First-principles data

Task: estimate the PBE result for ScNbSe3 [R-3, #148].
Answer: volume per atom 22 A^3/atom

Task: estimate the PET-OMAD-S (machine-learned potential) result for Nb2CN [P4/nmm].
Answer: volume per atom 11 A^3/atom

Task: estimate the PBEsol result for MoPN3 [Amm2].
Answer: volume per atom 13 A^3/atom

Task: estimate the r2SCAN result for anti-CdI2-type Ag2O (under uniaxial strain of -1% in the [11-20] direction).
Answer: volume per atom 14 A^3/atom
In the lab, unstrained Ag2O (Pn-3m) shows a volume of 17.98 Å³/atom (diffraction).

Q: What does PET-MAD-S 1.6 (machine-learned potential) give for Y2O3 [P42/mcm, #132]?
A: The volume per atom is 16 A^3/atom.
Experimentally, Y2O3 (Ia-3) has a volume of 15.07 Å³/atom (298 K, diffraction).

Task: estimate the optB88-vdW result for WMo2ReS8 [Pmm2, #25] (under uniaxial strain of -1.5% in the [001] direction).
Answer: volume per atom 18 A^3/atom

Q: What does PET-OMat-S (machine-learned potential) give for Mo6PbS8 [R-3, #148]?
A: The volume per atom is 19 A^3/atom.
In experiments on it, the volume is 18.63 Å³/atom (diffraction).

Task: estimate the PBEsol result for Ba3SrNb2O9 [P-3m1, #164] (under uniaxial strain of -2% in the [0001] direction).
Answer: volume per atom 15 A^3/atom
When unstrained Ba3SrNb2O9 (P63/mmc) is measured, the volume is 16.33 Å³/atom (diffraction).

Task: estimate the PBE result for SiZrTa2O8 [P-4m2].
Answer: volume per atom 11 A^3/atom

Q: What does r2SCAN give for HfTaN2 [C2, #5]?
A: The volume per atom is 11 A^3/atom.

Q: What does r2SCAN give for ordered Hf1.5Ti1.5C2 [P3m1, #156] (16 GPa)?
A: The volume per atom is 13 A^3/atom.

Task: estimate the WC result for YHg [Pm-3m, #221].
Answer: volume per atom 25 A^3/atom
In experiments on it, the volume is 24.96 Å³/atom (diffraction).

Q: What does PET-OMat-S (machine-learned potential) give for TaNb2N3 [P-6m2] (-3% biaxial strain in the (0001) plane)?
A: The volume per atom is 11 A^3/atom.

Task: estimate the PET-OMat-S (machine-learned potential) result for fcc Ir [Fm-3m].
Answer: volume per atom 15 A^3/atom
Measurements on it find a volume of 14.15 Å³/atom (diffraction).

Q: What does PET-OMat-S (machine-learned potential) give for LiZn [R-3m, #166] (1.5 GPa)?
A: The volume per atom is 15 A^3/atom.
In the lab, LiZn (Fd-3m) at ambient pressure shows a volume of 15.14 Å³/atom (diffraction).

Task: estimate the PET-OMAD-S (machine-learned potential) result for Cu2NBr [P-4m2, #115].
Answer: volume per atom 16 A^3/atom